Within r²SCAN+D3(BJ), a sheet of In2Ga4Te5Se (space group Cm) (2 layers) is found to have a hole mass (harmonic mean over directions) of 0.669 m_e. Lead substituting for aluminum in L21 TaCo₂Al (1/8 substitution) was studied in DFT-PBEsol, where its substitution energy equals 2.85 eV. Within DFT-PBEsol, V2RhGa (space group I4/mmm) is found to have a density of states within about 0.2 eV of the Fermi level of 0.699 states/eV per atom, a shear modulus (Hill average) of 79.12 GPa, a Young's modulus (Hill average) of 210.8 GPa, an elastic constant C11 of 322.8 GPa, an elastic constant C12 of 133.6 GPa and an elastic constant C13 of 172.1 GPa. Within HISS+SOC, barium titanate (0 0 1) (space group C2/m) (12.1-Å-thick slab) is found to have an ionization energy of 7.67 eV. Within r²SCAN+SOC, the (110) surface of Ta5Rh4Pd (space group P4/mmm) (8.0 Å film) is found to have a work function of 4.43 eV. Within OFR2, Cr₄Ru (space group I4/m) is found to have a volume of 11.6 Å³/atom. A neutral yttrium monovacancy in YFePd₆ (space group P4/mmm) (32-atom supercell, elemental reference states) was studied in DFT-PBEsol, where its formation energy equals 5.12 eV. A two-dimensional (2D) nanosheet of boron monoselenide (space group R3̄m) (1 monolayer) was studied in HSE12, where its electron affinity equals 2.30 eV. Within DFT-r2SCAN, Zr₅AgIn₄ (space group P4/mmm) is found to have a density of states within about 0.4 eV of the Fermi level of 0.626 states/eV per atom. TlSbO₄ (0 1 0) (space group Cmmm) (10.8-Å-thick slab) was studied in GW (G₀W₀@r²SCAN), where its calculated band gap equals 1.86 eV. The (110) surface of Co4PdAl5 (space group P4/mmm) (7.9 Å film) was studied in DFT-HSE06, where its density of states within about 0.2 eV of the Fermi level equals 0.403 states/eV per atom. PbGe2F6 (space group C2/m) was studied in DFT-HSE06, where its calculated widest gap near the Fermi level equals 4.314 eV and its calculated gap between filled and empty levels equals 4.314 eV. Within SevenNet-l3i5 (machine-learned potential), selenium substituting for tellurium (8-fold site) in Y₇Co₂Te₂ (space group Imm2) (1/6 substitution) is found to have a substitution energy of -0.53 eV. A neutral magnesium-on-hafnium antisite defect in Mg₂HfO₄ (space group I4₁/amd) (28-atom simulation cell) was studied in SCAN, where its net spin moment of the cell equals 2 μB and its largest spin moment on one atom equals 0.382 μB. B substituting for C (6-fold site) in UCrC2 (space group Pnma) (1 in 16) was studied in SOGGA (remark: doubtful: it includes the strain energy of another functional's geometry), where its substitution energy equals 0.79 eV. Within DFT-HSE06, Zr₄SiC₂ (space group Cmcm) is found to have a density of states within about 0.4 eV of the Fermi level of 0.360 states/eV per atom. Within r²SCAN+rVV10, Bi substituting for Zn in wurtzite ZnTe (space group P63mc) (1 in 18) is found to have a calculated widest gap near the Fermi level of 1.230 eV and a calculated gap between filled and empty levels of 0.000 eV. Measurements on ZnTe (P63mc) find a band gap of 2.3 eV (nanostructure, micro-photoluminescence of single nanowires at room temperature). Te₂P₂S (space group C2/m) was studied in rVV10, where its shear modulus (Hill average) equals 23.70 GPa, its Young's modulus (Hill average) equals 59.34 GPa and its Poisson's ratio (Hill average) equals 0.252. Within DFT (LDA), the (11-20) surface of C40 TaSi2 (space group P6422) (7.9 Å film) (remark: doubtful: it includes the strain energy of another functional's geometry) is found to have a surface energy of 2.68 J/m2. The (001) surface of CaZnSn (space group Pnma) (11.9 Å film) was studied in r²SCAN+SOC, where its work function equals 2.50 eV. Within SCAN+rVV10, ordered AlP₀.₅As₀.₅ (space group R3̄m) (remark: doubtful: it includes the strain energy of another functional's geometry) is found to have a formation energy of -0.32 eV/atom. Sc₄Au₃In (112̄0) (space group R3̄m) (9.6-Å-thick slab) was studied in DFT-HSE06, where its work function equals 3.84 eV. Within SCAN, Cd substituting for Sc (site 2 of 2) in Sc2TaNbO8 (space group P2) (1 in 4) is found to have a net spin moment of the cell of 1 μB and a largest spin moment on one atom of 0.144 μB. Within SCAN, Al₃InGa₂Te₆ (space group Cm) (remark: doubtful: it includes the strain energy of another functional's geometry) is found to have an energy of mixing from In2GaTe3 and Al2GaTe3 in the C2/m structure of -0.806 meV/atom. Within DFT-r2SCAN, Ba₅Mg₄Ga (1 1 0) (space group P4/mmm) (8.8-Å-thick slab) is found to have a density of states within about 0.2 eV of the Fermi level of 1.024 states/eV per atom. A neutral tantalum monovacancy (next to 8 Ru, 4 Ta and 2 Ti) in Ti₃Ta₂NbRu₆ (space group P4mm) (24-atom supercell, elemental reference states) was studied in TM (remark: doubtful: it includes the strain energy of another functional's geometry), where its formation energy equals 1.73 eV. BaNi2Ge (space group R-3m) was studied in DFT-r2SCAN, where its formation energy equals -0.38 eV/atom. Within GAM, YNi₂Ga (space group P6₃/mmc) is found to have a density of states within about 0.2 eV of the Fermi level of 0.620 states/eV per atom. Within DFT-HSE06, CsRbGeCl₃Br (space group Amm2) is found to have a formation energy of -1.52 eV/atom. C substituting for Se (3-fold site) in laitakarite (Bi4Se3) (space group R-3m) (1 in 12) was studied in HISS (remark: doubtful), where its net spin moment of the cell equals 0.251 μB and its largest spin moment on one atom equals 0.048 μB. Within OFR2, selenium substituting for tellurium in Ti₃Te (space group P1) (1/8 substitution) (remark: doubtful: it includes the strain energy of another functional's geometry) is found to have a substitution energy of -0.97 eV. Within DFT-PBEsol, hafnium substituting for molybdenum (next to 2 Mo and 6 V) in V₃Mo₄ (space group R3̄) (1/16 substitution) is found to have a substitution energy of 0.71 eV.